Calculated properties

DFT-PBEsol gives W2Rh3Co3 (space group Amm2, orthorhombic) (+3% uniaxial strain along [001], other dimensions held) a computed band gap of 0.00 eV. WC gives molybdenum monophosphide (MoP) (space group P6_3/mmc, hexagonal) (started as NiAs type) a computed band gap of 0.00 eV. Experiment gives MoP (P-6m2) a band gap of 0 eV (a metal, no gap).